{"compound": "AlPt2Ti", "space_group": "P4/mmm", "system": "biaxially strained by -1% in the (001) plane", "method": "r²SCAN", "lowest q = 0 optical phonon frequency ν_opt (minus sign if imaginary) [cm-1]": 79.74}
{"compound": "PbBr4", "space_group": "C2/c", "system": "at 8 GPa", "method": "r2SCAN+D3(BJ)", "hole effective mass m_h* harmonically averaged over directions [m0]": 0.426}
{"compound": "La3Te2S2", "space_group": "C2/m", "method": "MS0", "density of states within about 0.2 eV of the Fermi energy [states/eV per atom]": 0.307}
{"compound": "C15 EuRh2", "system": "biaxially strained by -2.4% in the (001) plane", "method": "PBEsol+U", "total magnetic moment per atom [Bohr magnetons per atom]": 2.20}
{"compound": "MgO5Te2", "space_group": "C2/c", "method": "SevenNet-l3i5+D3(BJ) (machine-learned potential)", "remark": "without LO-TO splitting", "maximum zone-center phonon frequency (no LO-TO splitting) [cm-1]": 751}
{"compound": "Ag3Ca4Ge", "space_group": "R-3m", "method": "PBEsol", "V/N [A^3/atom]": 23.7}
{"compound": "Mg3N4PbSr", "space_group": "Cm", "system": "uniaxially strained by +3% along [001]", "method": "r²SCAN", "longest N–neighbour distance in the first coordination sphere [Å]": 2.490, "average lateral strain [%]": -0.479}
{"compound": "O6PtY2Zn", "space_group": "R-3", "method": "MACE-MPA-0 (machine-learned potential)", "bulk modulus [GPa]": 113}
{"compound": "L10 martensite FeGaNi2", "method": "PET-OMat-S (machine-learned potential)", "lowest q = 0 optical phonon frequency ν_opt (minus sign if imaginary) [cm-1]": 171.8}
{"compound": "MoRuIrO6", "space_group": "P-3m1", "system": "at 6 GPa", "method": "PBEsol", "remark": "doubtful: the cell isn't fully relaxed", "density of states within about 0.4 eV of the Fermi energy [states/eV per atom]": 0.372, "spin polarisation of the electronic states near the Fermi level [%]": -26.68, "maximum local spin moment [μB]": 1.055}
{"compound": "CaCoO8S2", "space_group": "C2/m", "system": "uniaxially strained by -1% along [100]", "method": "PBEsol", "maximum local spin moment [μB]": 2.607, "energy relative to the unstrained structure [meV atom⁻¹]": 0.428, "uniaxial stress (+ tensile, − compressive) [GPa]": -0.703}
{"compound": "UMn2Ge2", "space_group": "I4/mmm", "system": "+1.2% biaxial strain in the (001) plane", "method": "PBEsol", "relative change in the (001) interplanar spacing [%]": -1.187}
{"compound": "Co2Nb", "space_group": "I41/amd", "method": "SOGGA", "remark": "doubtful: it includes the strain energy of another functional's geometry", "formation energy from the elements [eV/atom]": -0.19, "observed": "Co2Nb (Fd-3m): formation enthalpy = -13.7 kcal/mol (298 K)"}
{"compound": "BiCl6InLi2", "space_group": "R-3", "method": "MACE-MPA-0 (machine-learned potential)", "formation energy from the elements [eV/atom]": -1.41}
{"compound": "In4NiPd", "space_group": "P4/mmm", "system": "at the lattice parameters of PdAuIn4", "method": "r²SCAN", "density of states within about 0.2 eV of the Fermi energy [states/eV per atom]": 0.467}
{"compound": "Sc3Au2Zn2Sn2", "space_group": "Cm", "method": "r²SCAN", "V/N [A^3/atom]": 19.7}
{"compound": "W6InSn", "space_group": "Pm-3", "method": "r²SCAN", "V/N [A^3/atom]": 16.7}
{"compound": "LaPtGaSi", "space_group": "Cmcm", "method": "PBEsol", "formation energy from the elements [eV/atom]": -1.02}
{"compound": "Ag3InSn2", "space_group": "P6/mmm", "method": "PBEsol", "formation energy from the elements [eV/atom]": 0.03}
{"compound": "Mn3RuV4", "space_group": "Pmmm", "method": "MACE-MPA-0 (machine-learned potential)", "remark": "without LO-TO splitting", "maximum zone-center phonon frequency (no LO-TO splitting) [cm-1]": 293}
{"compound": "cobalt aluminide", "space_group": "P213", "system": "at the lattice parameters of PtAl", "method": "r²SCAN", "mean NN distance [Å]": 2.477, "mean Co-site bond distance (CN = 7) [Å]": 2.617}
{"compound": "BaNbP2", "space_group": "R-3m", "method": "PBEsol", "lowest q = 0 optical phonon frequency ν_opt (minus sign if imaginary) [cm-1]": 93.99}
{"compound": "Cu2O6SnZn3", "space_group": "P31m", "method": "LDA", "remark": "doubtful: it includes the strain energy of another functional's geometry", "formation energy from the elements [eV/atom]": -1.33}
{"compound": "La4PdPt3Si4", "space_group": "Cc", "method": "PBEsol", "density of states within about 0.4 eV of the Fermi energy [states/eV per atom]": 0.667, "E − E(C2 ordering) [meV atom⁻¹]": 0.044}
{"compound": "BaCu2Si", "space_group": "Pmmn", "method": "r²SCAN", "formation energy from the elements [eV/atom]": -0.29}
{"compound": "Bi3Cd4Cs", "space_group": "P4/mmm", "system": "uniaxially strained by +1.2% along [110]", "method": "PBEsol", "density of states within about 0.2 eV of the Fermi energy [states/eV per atom]": 0.216, "energy relative to the unstrained structure [meV atom⁻¹]": 0.213, "uniaxial stress (+ tensile, − compressive) [GPa]": 0.218}
{"compound": "MgO3Pd", "space_group": "P63/mmc", "method": "r²SCAN", "formation energy from the elements [eV/atom]": -1.14}
{"compound": "C3H9IPb", "space_group": "P21/m", "method": "PET-OMAD-S+D3(BJ) (machine-learned potential)", "lowest q = 0 optical phonon frequency ν_opt (minus sign if imaginary) [cm-1]": -82.33}
{"compound": "BaCdPt", "space_group": "P4/nmm", "method": "r2SCAN+rVV10", "density of states within about 0.2 eV of the Fermi energy [states/eV per atom]": 0.274}
{"compound": "SrMnIn3", "space_group": "Pm-3m", "system": "+2% uniaxial strain along [001], other dimensions held", "method": "r2SCAN+rVV10", "maximum local spin moment [μB]": 3.254}
{"compound": "Al2GaO6Sc", "space_group": "P-3m1", "system": "at the lattice parameters of ScInAl2O6", "method": "PBE0", "calculated smallest direct gap [eV]": 5.221}
{"compound": "C11H20N2O3", "space_group": "P1", "system": "at 2 GPa", "method": "r2SCAN+D3(BJ)", "V/N [A^3/atom]": 7.3, "observed": "C11H20N2O3 (P1) at ambient pressure: volume = 8.64 Å³/atom (298 K, diffraction)"}